Compound; Symmetry; System; Theory; Remark; Result; measured
NiAuPb4; I422, tetragonal; -; DFT-PBE; -; average DOS within approximately ±0.2 eV of the Fermi level 0.560 states/eV per atom; -
famatinite (Cu3SbS4); -; under biaxial strain of +1.5% in the (100) plane; PET-OMat-S (machine-learned potential); -; mean atomic volume 20 Å3/atom; unstrained Cu3SbS4 (I-42m): volume = 19.49 Å³/atom (diffraction)
Co5Pd3Si2Ge2; Pmm2; at 1.5 GPa; DFT-PBE; -; mean atomic volume 13 Å3/atom; -
Zn3S2Se; Cm, monoclinic; -; PBE0@PBE; -; computed minimum direct band gap 3.625 eV; -
Li6CoBi2; P-62m; -; PET-OMat-S (machine-learned potential); -; mean atomic volume 20 Å3/atom; -
Ge2As2Te5; P-3m1; -; GLLB-SC; -; CBM effective mass 0.09 m0; -
Sr2MnAlO6; P4/mmm; on the lattice of Sr2MnFeO6; DFT-PBE; -; "average DOS within approximately ±0.2 eV of the Fermi level 0.564 states/eV per atom; spin polarisation in the vicinity of the Fermi level 60.73 %; maximum site-projected spin moment 2.065 Bohr magnetons"; -
Ta3W2C3Si2; R3m, rhombohedral; -; DFT-r2SCAN; doubtful: it includes the strain energy of another functional's geometry; ΔEf -0.2 eV atom⁻¹; -
ScIn2GaO6; R3; -; DFT-PBE; -; CBM effective mass 0.27 m0; -
NbMoGe2Si2; F222, orthorhombic; uniaxial [100] strain of -2.25%; DFT-PBE; -; mean atomic volume 15 Å3/atom; -
beta-AgLi; Pm-3m, cubic; -; PET-OMat-S (machine-learned potential); -; mean atomic volume 16 Å3/atom; volume = 15.90 Å³/atom (diffraction)
NbSe2; -; sheet, biaxial in-plane strain ε = +0.75%; GFN1-xTB (tight binding); -; "average DOS within approximately ±0.2 eV of the Fermi level 1.594 states/eV per atom; E_strained − E_unstrained 0.630 meV per atom; average in-plane stress (tensile positive) 0.406 N/m"; -
ordered Hf0.75Ti0.25Se2; -; sheet, uniaxial strain εyy = +0.5%, y in-plane and ⊥ shortest lattice vector; DFT-PBE; -; "E_strained − E_unstrained 0.206 meV per atom; uniaxial stress (tension positive) 0.338 N/m"; -
α-Bi2SeO5; -; under biaxial strain of -3% in the (100) plane; r2SCAN+D4; -; hole eff. mass (directional harmonic avg.) 1.887 m0; -
Ba3HfZr2O9; Cmmm; -1.5% biaxial strain in the (001) plane; HSE06@PBE; -; computed energy gap 5.1 eV; -
GeBi2Te4; R-3m, rhombohedral; +2% biaxial strain in (0001), no Poisson relaxation; rev-vdW-DF2; -; hole eff. mass (directional harmonic avg.) 0.124 m0; -